Al8CuWTi2 [Amm2, No. 38], substitutional mercury impurity at the aluminum site (next to 6 Al, 2 Cu, 2 Ti and 2 W), site fraction 1/24
functional: LDA
density of states within about 0.4 eV of the Fermi level: 0.435 states/eV per atom

InY2La [I-4m2, No. 119], neutral vacancy on the lanthanum sublattice, 36-atom host supercell
functional: vdW-DF3-opt1
density of states within about 0.4 eV of the Fermi level: 1.249 states/eV per atom

Al6Y [P4/nbm, No. 125], neutral yttrium on the aluminum site (5-fold site), Al-rich case, periodic cell with 28 atoms
functional: PBEsol
formation energy: 0.9 eV

Ti8NiIrCo2 [I4/mmm]
functional: SOGGA
magnetic moment: 0.0 μB/atom

FrKCl2 [R-3m], Ba substituting for K, 1 in 7
functional: DD-RSH-CAM
remark: doubtful: the k-mesh, or the interpolation on it, may be too coarse
theoretical widest gap near the Fermi level: 6.364 eV

W3BaSe3 [P63/m, No. 176]
functional: LDA
theoretical band gap: 0.0 eV

GaAu2PdSc4 [R-3m, No. 166], neutral scandium on the palladium site, 32-atom host supercell
functional: r²SCAN
mean outward shift of the defect site's first shell of neighbours: 0.155 Å
largest shift of a host atom: 0.277 Å

In2Sb4Se4Te5 [Cm, No. 8], freestanding sheet, 1-layer-thick film
functional: rVV10
cleavage energy: 0.4 J/m2

SnRh2Ti [I4/mmm, No. 139]
functional: r²SCAN
lattice constant a: 4.121 Å
lattice constant c: 7.309 Å

ordered Ta2W0.5Mo0.5 [P4/mmm, No. 123], (110) facet, 4.5 Å thick layer
functional: PBEsol
surface energy: 2.9 J/m2

Ni2TiHf2 [Immm, No. 71]
functional: r²SCAN
lattice constant a: 3.319 Å
lattice constant b: 5.769 Å
lattice constant c: 8.565 Å
density: 10.58 g/cm³
mean distance to the nearest neighbour: 2.493 Å
shortest distance between two atoms: 2.361 Å

MgK2GeS4 [C2, No. 5], (100) facet, 10.6 Å thick layer
functional: HSE06
mean distance to the nearest neighbour: 2.478 Å
distance between the film's outermost nuclei: 9.398 Å
shortest distance between two atoms: 2.139 Å

TlK2AsCl6 [R3, No. 146], neutral thallium self-interstitial, 30-atom host supercell
functional: DD-r²SCANH
theoretical widest gap near the Fermi level: 2.558 eV
theoretical gap between filled and empty levels: 0.000 eV
net spin moment of the cell: 1 μB
largest spin moment on one atom: 0.428 μB

Sn3AsTe2 [P-1, No. 2], substitutional selenium impurity at the tellurium site, site fraction 1/12
functional: LDA
remark: doubtful: it includes the strain energy of another functional's geometry
substitution energy: -0.3 eV

GaCuMn [P63/mmc, No. 194]
functional: PBEsol
density of states within about 0.4 eV of the Fermi level: 0.579 states/eV per atom
spin polarisation near the Fermi level: -31.36 %
largest spin moment on one atom: 2.925 μB

Cd4HgZnSe6 [P3m1], neutral Cd-on-Hg antisite, 48-atom cell, from the pure elements
functional: optB88-vdW
remark: doubtful: it includes the strain energy of another functional's geometry
formation energy: -1.0 eV

Al3Ru2 [I4/mmm, No. 139], substitutional platinum impurity at the aluminum site (next to 6 Al and 8 Ru), with 16.7% platinum
functional: LDA (VWN)
density of states within about 0.4 eV of the Fermi level: 0.435 states/eV per atom

V11Ru [Immm], (001) surface, 18.7 Å film
functional: r²SCAN
surface energy: 2.9 J/m2

MoW6 [Fmmm, No. 69]
functional: EAM (force field)
volume: 16 Å³/atom

Ti2Ni [I4/mcm]
functional: SevenNet-0 (machine-learned potential)
volume: 15 Å³/atom
measured: Ti2Ni (Fd-3m): volume 14.94 Å³/atom (diffraction)

CdCN2 [R-3m, No. 166], substitutional arsenic impurity at the cadmium site, site fraction 1/8
functional: PBEsol
lattice constant a: 3.530 Å
lattice constant c: 14.45 Å
mean distance from the doped site to its 6 nearest neighbours: 2.301 Å
change in volume per atom: -0.162 %

Sn2TiWS8 [C2/m, No. 12], neutral vacancy on the tin sublattice, 24-atom host supercell
functional: HSE12s
density of states within about 0.4 eV of the Fermi level: 0.243 states/eV per atom

Pt4Cu5Ge [P-1], (001) surface, 11.5 Å film
functional: LDA
remark: doubtful: it includes the strain energy of another functional's geometry
surface energy: 2.5 J/m2

Ni3RhSi2 [Pmc21, No. 26], (010) facet, 13.8 Å thick layer
functional: LDA
density of states within about 0.2 eV of the Fermi level: 0.317 states/eV per atom